crystal; symmetry; system; method; remark; result; experiment
CaClO; C2/m, #12; -; vdW-DF-C09; -; E_f -2.55 eV per atom; -
NiAs-type SnCu; P63/mmc; Pt substituting for Sn, 1 in 16; PBEsol; -; mean density of states in a window of roughly ±0.4 eV centred on EF 0.352 states/eV per atom; -
Pt7Ti; I4/mmm, #139; (100) slab, 7.8 Å film; SG4; doubtful: it includes the strain energy of another functional's geometry; surface energy 2.46 J m-2; -
NaCl-type neptunium phosphide; -; selenium atom occupying a phosphorus lattice site (Se(P)), 25% Se; HSE06; -; "net spin magnetisation per cell 14.93 Bohr magnetons; maximum site-projected spin moment 3.308 Bohr magnetons"; -
Ag2Au2Sr; I4/mmm, #139; (100) slab, 8.3 Å film; HSE06; doubtful; mean density of states in a window of roughly ±0.2 eV centred on EF 0.346 states/eV per atom; -
HfS3 (hafnium trisulphide); P2_1/m, #11; -; vdW-DF2; -; "theoretical largest spacing between adjacent energy levels near the Fermi level 1.353 eV; theoretical energy gap between occupied and unoccupied states 1.353 eV"; band gap = 2.45 eV (monoclinic P2_1/m, single crystal, UV-VIS absorption)
Fe2MnTi3; P4/mmm, #123; -; PBEsol+DMFT; -; "largest screened d-shell local moment in the paramagnetic phase 0.514 Bohr magnetons; maximum equal-time d-shell moment 1.962 Bohr magnetons"; -
BaGa4O7; Pmn2_1, #31; cadmium atom occupying a gallium lattice site (Cd(Ga)) (site 1 of 2), 1 in 16; r2SCAN; -; "net spin magnetisation per cell 1 Bohr magnetons; maximum site-projected spin moment 0.472 Bohr magnetons"; -
Ge5Si6Sn5; P1, #1; aluminum atom occupying a tin lattice site (Al(Sn)) (site 1 of 5), 1 in 10; HSE06; -; theoretical energy gap between occupied and unoccupied states 0.000 eV; -
Ba2Zr3O8; C2/m; neutral Ba vacancy, 26-atom cell; r2SCAN; -; "net spin magnetisation per cell 2 Bohr magnetons; maximum site-projected spin moment 0.792 Bohr magnetons"; -
BaGa2Pt2Sr; P-3m1, #164; rubidium atom occupying a barium lattice site (Rb(Ba)), 1 in 4; HSE06; -; mean density of states in a window of roughly ±0.4 eV centred on EF 0.535 states/eV per atom; -
CIn2Ti4; I4_1/amd, #141; molybdenum atom occupying a titanium lattice site (Mo(Ti)) (13-fold site), 1 in 16; HSEsol; -; mean density of states in a window of roughly ±0.4 eV centred on EF 0.490 states/eV per atom; -
CuPd2Sc3; P4/mmm, #123; (110) slab, 4.6 Å film; r2SCAN; -; "mean NN distance 2.625 Å; geometric slab thickness excluding atomic radii 2.393 Å; separation of the closest pair of atoms 2.592 Å"; -
CaO4Sr3; Pm-3m, #221; -; rigid-ion Morse (force field); -; bulk modulus B 83 GPa; -
BiSbSc2Ti2; I4mm, #107; tin atom occupying an antimony lattice site (Sn(Sb)), 1 in 5; HSE06; -; mean density of states in a window of roughly ±0.4 eV centred on EF 0.861 states/eV per atom; -
CoIn2Sc3; P4/mmm, #123; neutral cobalt vacancy (V(Co)), 24-atom cell; r2SCAN; doubtful; net spin magnetisation per cell 0.139 Bohr magnetons; -
AlPtTh; P-62m, #189; (10-10) slab, 6.2 Å film; r2SCAN+SOC; doubtful: it includes the strain energy of another functional's geometry; surface energy 1.65 J m-2; -
GaGe4La2Ni3; P-4m2, #115; neutral germanium interstitial (Ge(i)), 30-atom cell; PBEsol; -; mean density of states in a window of roughly ±0.4 eV centred on EF 0.388 states/eV per atom; -
AlInSe2; P-1, #2; (110) slab, 14.1 Å film; LDA; doubtful: it includes the strain energy of another functional's geometry; surface energy 0.44 J m-2; -
Hf5In2; -; (100)-oriented film, about 13 Å thick ({211} on the underlying cubic axes), with Sc for the outermost Hf; PBEsol; -; "mean NN distance 3.027 Å; thickness between the outermost atoms 11.53 Å; dNN between a substituted site and the rest of the film 3.013 Å"; -
Ga5Al2As7; I-4m2; -; PBEsol; -; "cell length a 4.008 Å; c-axis lattice parameter 39.59 Å"; -
alpha2-trititanium aluminide; -; mercury atom occupying an aluminum lattice site (Hg(Al)), 1 in 12; TM; -; theoretical energy gap between occupied and unoccupied states 0.000 eV; -
CaGaLaSi; Amm2, #38; neutral helium interstitial defect (He(i)), 28-atom cell; PBEsol; -; mean density of states in a window of roughly ±0.4 eV centred on EF 0.538 states/eV per atom; -
GaGeInTe3; P3m1, #156; (11-20) slab, 6.3 Å film; HSE06; doubtful: this k-mesh is coarse for a metal; ionization potential 4.52 eV; -
La4MgZn; P4/mmm, #123; -; LDA; -; mean density of states in a window of roughly ±0.4 eV centred on EF 1.293 states/eV per atom; -
SrCaCuGe2Si; Fmmm; neutral Ca-on-Sr antisite, 24-atom cell; PBEsol; -; mean density of states in a window of roughly ±0.4 eV centred on EF 0.258 states/eV per atom; -
Au8PdZn6; R-3, #148; (0001) slab, 10.6 Å film; PBEsol; doubtful; mean density of states in a window of roughly ±0.2 eV centred on EF 0.279 states/eV per atom; -
GaPtSi; P4/nmm, #129; -; rev-vdW-DF2; doubtful: it includes the strain energy of another functional's geometry; E_f -0.50 eV per atom; -
FeAl3Si2; I4cm; neutral Fe vacancy, 24-atom cell, from the pure elements; HSE06; doubtful: it includes the strain energy of another functional's geometry; formation enthalpy 1.95 eV; -
AlCaCu2; R-3m, #166; (10-10) slab, 12.1 Å film; vdW-DF-C09; -; mean density of states in a window of roughly ±0.2 eV centred on EF 0.501 states/eV per atom; -
AsGa4In3Sb6; Cm, #8; neutral antisite indium on the antimony sublattice (In(Sb)) (site 3 of 6), 42-atom cell, from the pure elements; vdW-DF3-opt2; doubtful: it includes the strain energy of another functional's geometry; formation enthalpy 1.09 eV; -
AgInS2; R3m; neutral Ag interstitial, 28-atom cell, from the pure elements; SCAN; doubtful: it includes the strain energy of another functional's geometry; formation enthalpy 0.56 eV; -